Calculated properties

Compound, Symmetry, Method, Result, measured
InAgOCl2, Pmmn, r2SCAN+rVV10, net magnetic moment μ 0.00 μB per atom, -
VTiY2O6, P21/c, DFT (PBE), crystallographic density Dx 5.37 g cm⁻³; E_hull (compound itself excluded from the hull) 60 meV/atom; cohesive energy (E_coh) 6.87 eV/atom, -
FeNaF4, C2/c, r2SCAN+U, cell volume per atom 12.5 Å³/atom, FeNaF4 (P21/c): volume 12.99 Å³/atom (diffraction)
TlKCl4, I41/a, r2SCAN meta-GGA, crystallographic density Dx 3.47 g cm⁻³; E_hull (compound itself excluded from the hull) -18 meV/atom; cohesive energy (E_coh) 2.73 eV/atom, -
Zn14Au3Na2, R-3m, r2SCAN meta-GGA, cell volume per atom 16.4 Å³/atom, -
VCsN2, Fd-3m, DFT (PBE), ΔEf -0.76 eV/atom, -
Ce2Co2Zn, Cmce, DFT (PBEsol), log10(TK in K) 3.9; fraction of time with no 4f electrons on Ce within the Kondo model 41 %; average 4f hybridisation strength Δ in the 3 eV window just below EF 319 meV, -
PbTl2Te2, R-3m, r2SCAN+rVV10, crystallographic density Dx 8.23 g cm⁻³; E_hull (compound itself excluded from the hull) 36 meV/atom; cohesive energy (E_coh) 2.94 eV/atom, -
BiLiS2, I41/amd, DFT (PBE), theoretical Eg^dir 0.89 eV, -
Bi3ZnSm5, P63/mcm, r2SCAN meta-GGA, ΔEf -0.86 eV/atom, -
SnBeF4, P4/n, r2SCAN+rVV10, ΔEf -2.97 eV/atom, -
Be4GdB, P6/mmm, r2SCAN meta-GGA, ΔEf -0.05 eV/atom, -